B2 MgAg by SevenNet-0 (machine-learned potential) → energy of formation -0.2 eV per atom [measured: formation enthalpy = -36.9 kJ/mol, or -0.191 eV per atom (at 273 K, by solution calorimetry)]
Co5CuS8 (No. 216) by vdW-DF-C09 → energy of formation -0.7 eV per atom
ZnMnSe2 (No. 160) by MACE-MPA-0 (machine-learned potential) (remark: not the ground state) → energy of formation -0.6 eV per atom
Pb2BiTaO6 (P4/mmm) by LDA → energy of formation -1.8 eV per atom
AlLiZn (No. 99) by PBE → energy of formation 0.0 eV per atom
NiCuCoTi (No. 99) by PET-OMat-S (machine-learned potential) → energy of formation -0.1 eV per atom
In4Se3S (No. 156), P3m1 ordering, 0% unlike pairs by PET-MAD-S 1.6+D3(BJ) (machine-learned potential) → energy of formation -0.7 eV per atom
Sn2Ge5C (No. 156) by LDA → energy of formation 0.5 eV per atom
In2SeS, 2D sheet by RPBE → energy of formation -0.5 eV per atom
MoHfS4 (Cmmm) by PET-OMat-S (machine-learned potential) → energy of formation -0.9 eV per atom
YPbPTe (P4/mmm) by vdW-DF-cx → energy of formation -0.8 eV per atom
CuSe (P63mc) by PBE → energy of formation -0.1 eV per atom [measured: CuSe (P63/mmc): formation enthalpy = -39.6 kJ/mol (at 298 K, by calorimetry)]
InAlPBi (No. 25) by MACE-MPA-0 (machine-learned potential) (remark: doubtful: it relaxed to a cell whose proportions differ from the given one's by over 8%) → energy of formation -0.1 eV per atom
PtHfSe4 (No. 10) by PBEsol (remark: doubtful: it includes the strain energy of another functional's geometry) → energy of formation -0.8 eV per atom
Tl2MnBa2O6 (No. 139) by PBE+U → energy of formation -2.0 eV per atom
CrTeO6 (P4/mbm) by r²SCAN → energy of formation -1.0 eV per atom
Hf2ZrTiO8 (P2) by PBE → energy of formation -3.4 eV per atom
Cu2AuBr3 (No. 156) by PBEsol → energy of formation -0.2 eV per atom
Li4SrCTe (No. 160) by PET-MAD-S 1.6 (machine-learned potential) → energy of formation -0.3 eV per atom
NbTaCN (No. 186) by PBEsol → energy of formation -1.0 eV per atom
In2CO (R-3m) by SevenNet-l3i5 (machine-learned potential) → energy of formation 0.0 eV per atom
La2Pd3IrPb4 (P4mm) by PET-MAD-S 1.6 (machine-learned potential) → energy of formation -0.5 eV per atom
In3AlN4 (No. 25) by LDA → energy of formation -0.1 eV per atom
NbWAl10 (P312) by PBEsol → energy of formation -0.2 eV per atom
Ni2CoMo2 (No. 107) by PBEsol → energy of formation 0.1 eV per atom
ReSnS2Se2 (No. 156) by LDA → energy of formation -0.2 eV per atom
In2GaAl2As5 (R3m) by PBEsol → energy of formation -0.3 eV per atom
RuWO5 (P4/nmm) by LDA (remark: doubtful: it includes the strain energy of another functional's geometry) → energy of formation -1.6 eV per atom
Pd2Pt2GeSi3 (No. 6) by MACE-MPA-0 (machine-learned potential) → energy of formation -0.6 eV per atom
ZrSn4Ge3 (No. 156) by AM05 (remark: doubtful: it includes the strain energy of another functional's geometry) → energy of formation 0.2 eV per atom
W2LaNaSe8 (No. 82) by PBEsol → energy of formation -0.5 eV per atom
HgZn2SeTe2 (No. 156) by rSCAN (remark: doubtful: it includes the strain energy of another functional's geometry) → energy of formation -0.4 eV per atom